DFT results

cubic Al3 O12 Sc2 Y3 (space group Ia-3d)
functional: SCAN
volume: 11.7 Å³ per atom
experiment: volume = 11.55 Å³/atom (diffraction)

hexagonal CuS
functional: AM05
lattice constant a: 3.745 Å
lattice constant c: 16.232 Å
experiment: a = 3.8, c = 16.36 Å (covellite)

L12 Mn<sub>3</sub>Ir (space group Pm-3m)
functional: vdW-DF2
net moment: 0.40 μB per atom

Ti5Ge3 (space group P63/mcm)
functional: MACE-MPA-0 (a learned potential that was trained on PBE), at its own relaxed structure and not DFT's
volume: 16.2 Å³ per atom
experiment: volume = 16.06 Å³/atom (diffraction)

monoclinic B8 Na2 O13 (space group P2<sub>1</sub>/c)
functional: HSE06 hybrid DFT
energy of formation: -2.50 eV per atom
experiment: formation enthalpy = -1413.2 kcal/mol, or -2.6645 eV/atom (298 K)

rhombohedral B<sub>4</sub>C
functional: HSE06 hybrid DFT
lattice constant a: 5.616 Å
lattice constant c: 12.045 Å
experiment: a = 5.6, c = 12.086 Å

orthorhombic B2 Cs1 Nb1 O6 (space group Pmn2<sub>1</sub>)
functional: r2SCANh
volume: 14.7 Å³ per atom
experiment: volume = 14.58 Å³/atom (diffraction)

B2 PdIn
functional: LAK
volume: 18.7 Å³ per atom

anglesite (PbSO<sub>4</sub>)
functional: r2SCAN0
energy of formation: -1.60 eV per atom
experiment: formation enthalpy = -919.94 kJ/mol (anglesite, 298 K)

AlI3 (space group P21/c)
functional: r2SCAN meta-GGA
calculated least direct gap: 3.64 eV

scheelite-type CaWO<sub>4</sub>
functional: DFT (PBEsol)
energy of formation: -2.70 eV per atom
experiment: formation enthalpy = -1641 kJ/mol (tetragonal)

cubic C4 Cd1 K2 N4 (space group Fd-3m)
functional: HSE06+D3
calculated least direct gap: 7.77 eV

orthorhombic Co2 O5 Sr2 (space group Ima2)
functional: r2SCAN+D4
bulk modulus: 110 GPa

otavite (CdCO<sub>3</sub>)
functional: AM05
bulk modulus: 96 GPa
experiment: bulk modulus = 97 GPa (calcite structure, powder, 300 K, high-pressure energy-dispersive XRD)

rock salt UO
functional: revPBE
volume: 14.6 Å³ per atom
experiment: volume = 14.89 Å³/atom (diffraction)

skutterudite IrAs<sub>3</sub>
functional: BLYP
volume: 20.9 Å³ per atom
experiment: volume = 18.97 Å³/atom (diffraction)

MoPt2-type VPt<sub>2</sub> (space group Immm)
functional: vdW-DF-cx
spin moment of V: 0.00 μB

HoN (space group Fm-3m)
functional: r2SCAN meta-GGA
volume: 14.3 Å³ per atom
experiment: volume = 14.47 Å³/atom (diffraction)

rock salt LiBr
functional: HSE06 hybrid DFT
calculated least direct gap: 6.21 eV
experiment: band gap = 7.6 eV (NaCl structure)

CdCr<sub>2</sub>S<sub>4</sub> thiospinel
functional: PBE+U
remark: of the electrons alone, at long wavelengths
refractive index: 3.01
birefringence: 0.000
experiment: refractive index = 3.57 (spinel, at 633 nm, 298 K, ellipsometry)

tetragonal Ag2 K1 S4 Sb1 (space group I-42m)
functional: DFT-LDA
energy of formation: -0.37 eV per atom

mcconnellite (CuCrO<sub>2</sub>)
functional: r2SCANh
remark: without LO-TO splitting
top optical phonon: 720 cm⁻¹
experiment: highest zone-centre phonon = 702.7 cm⁻¹ (3-layer polytype, powder, Raman)

ErAu2 (space group I4/mmm)
functional: r2SCAN+D4
lattice constant a: 3.671 Å
lattice constant c: 8.911 Å
experiment: a = 3.662, c = 8.92 Å (diffraction)

tetragonal BiOI (space group P4/nmm)
functional: rev-vdW-DF2
lattice constant a: 4.015 Å
lattice constant c: 9.234 Å
experiment: a = 4.018, c = 9.168 Å (tetragonal)

buetschliite (K<sub>2</sub>Ca(CO<sub>3</sub>)<sub>2</sub>)
functional: HSEsol, Reuss's bound, as under hydrostatic pressure
bulk modulus: 47 GPa
experiment: bulk modulus = 46.9 GPa (single crystal, 295 K, single-crystal and powder synchrotron XRD in a diamond anvil cell)

scheelite-type BaWO<sub>4</sub>, on the r2SCAN structure
functional: G0W0@r2SCAN, plus r2SCAN's shift by spin-orbit coupling
calculated band gap: 7.31 eV

hexagonal Bi2 Ge3 O9 (space group P6<sub>3</sub>/m)
functional: revPBE+D3
lattice constant a: 7.022 Å
lattice constant c: 9.980 Å
experiment: a = 7.006, c = 9.786 Å (diffraction)

RhSb3 (space group Im-3)
functional: r2SCAN+D4
isotropic shear modulus: 60.9 GPa
isotropic Young's modulus: 152 GPa
isotropic Poisson's ratio: 0.249
elastic constant C11: 200 GPa
elastic constant C12: 51.6 GPa
elastic constant C13: 51.6 GPa

cubic Au1 Nb3 (space group Pm-3n)
functional: r2SCAN meta-GGA
spin moment of Nb: 0.14 μB

Heusler Ni<sub>2</sub>HfAl
functional: HSEsol
energy of formation: -0.67 eV per atom
experiment: formation enthalpy = -232.8 kJ/mol (high-temperature direct synthesis calorimetry)

VOCl (space group Pmmn)
functional: vdW-DF3-opt2
lattice constant a: 3.198 Å
lattice constant b: 3.857 Å
lattice constant c: 7.443 Å
experiment: a = 3.78, b = 3.3, c = 7.91 Å (orthorhombic layered oxyhalide (FeOCl type), on the paper's own axes)

rock salt EuO
functional: LAK
energy of formation: -2.93 eV per atom
experiment: formation enthalpy = -592 kJ/mol (298 K)